First-principles data

tin phosphide Sn₃P₄ [P4̄3m], under 2 GPa pressure / MACE-MPA-0 (machine-learned potential) / atomic volume 24.6 Å³ per atom
C₂H₆Hg [P2₁/c] / rVV10 (remark: doubtful) / hole effective mass (harmonic mean over directions) 2.103 mₑ
CsRbMgFeH6 [P3m1] / PET-OMat-S (machine-learned potential) / G_VRH 10.82 GPa / VRH Young's modulus 27.63 GPa / elastic stiffness coefficient c11 33.44 GPa / elastic stiffness coefficient c12 14.60 GPa / elastic stiffness coefficient c13 -2.21 GPa / elastic stiffness coefficient c33 111.0 GPa
ordered Ru₂Si₁.₅Ge₁.₅ [C222] / DFT (LDA) / calculated minimum vertical band gap 0.302 eV
magnesium lanthanum cobalt carbide MgLa₂CoC [P4/mmm], under 4 GPa pressure / DFT-HSE06 / atomic volume 20.7 Å³ per atom
intermetallic InSnBi [I4mm] / PBEsol+D3 / calculated band gap 0.00 eV
Tl4CdHgSi2Se8 [P-42m] / evGW0@r²SCAN / calculated minimum vertical band gap 1.753 eV / median optical excitation energy 5.263 eV
intermetallic W₂Co₄CuNi [P4/nmm] / MACE-MPA-0 (machine-learned potential) / formation enthalpy 0.02 eV atom⁻¹
C₂₄H₂₈N₂O₄ [C2/c], under 2 GPa pressure / PET-OMAD-S+D3(BJ) (machine-learned potential) / atomic volume 7.7 Å³ per atom [experiment: C24H28N2O4 (C2/c) at ambient pressure: volume 9.47 Å³/atom (173 K, diffraction)]
intermetallic YbNiIn₅ [P4/mmm] / MACE-MPA-0 (machine-learned potential) / elastic stiffness coefficient c44 24.17 GPa / ν_VRH 0.284 / speed of sound (longitudinal, polycrystalline) 3.292 km/s / transverse elastic wave velocity in the polycrystal 1.808 km/s / Debye temperature from elastic wave velocities 210.1 K
zirconium molybdenum tin sulfide ZrMoSn₂S₈ [C2/m] / PET-MAD-S 1.6 (machine-learned potential) / atomic volume 23.3 Å³ per atom
rhodium palladium phosphide RhPdP [P4/nmm] / DFT-HSE06 / calculated band gap 0.00 eV
C₂N₃Ti₄V [R3m] / DFT (LDA) / density of states within about 0.2 eV of the Fermi energy 0.346 states/eV per atom
lithium thorium arsenide Li₂ThAs₂ [P3̄m1] / PET-OMat-S (machine-learned potential) (remark: without LO-TO splitting) / highest-frequency Γ mode without LO–TO splitting 340 cm⁻¹
Ga2AlPAs2 [Imm2] / DFT-PBEsol (remark: without LO-TO splitting) / highest-frequency Γ mode without LO–TO splitting 415 cm⁻¹
GeP [R-3m] / r²SCAN+D3(BJ) / density of states within about 0.2 eV of the Fermi energy 0.035 states/eV per atom / G_VRH 32.09 GPa / VRH Young's modulus 76.63 GPa / elastic stiffness coefficient c11 160.4 GPa / elastic stiffness coefficient c12 35.14 GPa / elastic stiffness coefficient c13 10.49 GPa